Computed values

Ni5Ag3 (Cmmm) (on the lattice of Pd5Ag3) was studied in DFT-r2SCAN, where its avg. NN distance r_NN equals 2.732 angstrom and its average of the 12 shortest interatomic distances from the Ni site equals 2.804 angstrom. Within r2SCAN+D3(BJ), ZrSn2S3Se3 (P3m1) (+1% biaxial strain in the (0001) plane) (remark: without LO-TO splitting) is found to have a top zone-centre optical mode of 324 cm-1. Measurements on HfO2 (monoclinic, P21/c) find a refractive index of 2.03 (film, at 550 nm, spectroscopic ellipsometry). Measurements on unstrained HfO2 (phase not stated) find an electronic permittivity of 4 (refractive index squared). Within DFT-PBEsol, baddeleyite-type HfO2 ([001], [010] shear strain component = +3.38%) is found to have a minimum optical phonon frequency ω_min at the Γ point (imaginary modes negative) of 112.2 cm-1, an average ε_∞ of 4.948 and a direction-averaged n(0) of 2.224. NbS4Te2W2 (Cm, monoclinic) was studied in r2SCAN+D3(BJ), where its shortest Te nearest-neighbour distance equals 2.705 angstrom and its distance from tellurium to the furthest atom in its first coordination sphere equals 2.726 angstrom. Within DFT-r2SCAN, LiO6Sc2Ta (R3, rhombohedral) (ε_biax = +2.25% in the (0001) plane, all other strains zero) is found to have a minimum optical phonon frequency ω_min at the Γ point (imaginary modes negative) of 147.7 cm-1. Within DFT-r2SCAN, NaAl2S3I (Cm) (-2.25% biaxial strain in the (001) plane, other dimensions held) is found to have a minimum optical phonon frequency ω_min at the Γ point (imaginary modes negative) of 40.24 cm-1, an average ε_∞ of 3.798 and a direction-averaged n(0) of 1.949. Within DFT-HSE06, ordered Hf0.25Ti0.75Zn (I4/mmm, tetragonal) (remark: doubtful: the cell and its end members may not have kept one structure) is found to have a mixing energy relative to TiZn and HfZn in the P4/mmm structure of 102.3 meV/atom. Within SevenNet-l3i5 (machine-learned potential), Sc2InAl3N6 (Pm) is found to have a bulk modulus B of 205 GPa. Within DFT-HSE06, RbCs2K2F5 (C2/m) is found to have an average volume per atom of 23 Å³ per atom. N3TiVZr (Imm2, orthorhombic) was studied in DFT-r2SCAN, where its average volume per atom equals 10 Å³ per atom. Al4CoPt2 (R-3m, rhombohedral) was studied in DFT-r2SCAN, where its a-axis lattice constant equals 4.169 angstrom, its length of lattice vector c equals 20.31 angstrom, its mass density equals 9.075 g/cc, its avg. NN distance r_NN equals 2.532 angstrom, its shortest Co nearest-neighbour distance equals 2.570 angstrom and its distance from cobalt to the furthest atom in its first coordination sphere equals 2.918 angstrom. Within GFN1-xTB (tight binding), Al2GaP3 (Imm2, orthorhombic) (uniaxially strained by -1% along [100]) is found to have a strain energy E_s of 0.685 meV/atom and a uniaxial normal stress (compression negative) of -1.032 GPa. ordered Mg0.5Cd0.25Zn0.25S (Cm, monoclinic) was studied in DFT-r2SCAN, where its average volume per atom equals 23 Å³ per atom. Within DFT-r2SCAN, Hf2MnN (Cmcm) is found to have an average volume per atom of 15 Å³ per atom. ordered Sc2P0.5As0.5Bi (P2/m, monoclinic) (at 0.5 GPa) was studied in DFT (LDA), where its calculated E_gap equals 0.0 eV. Within DFT-HSE06, ordered Ga0.75Al0.25P0.25As0.75 (Pmm2, orthorhombic) (uniaxially strained by -1.5% along [010]) is found to have a calculated E_gap of 1.8 eV.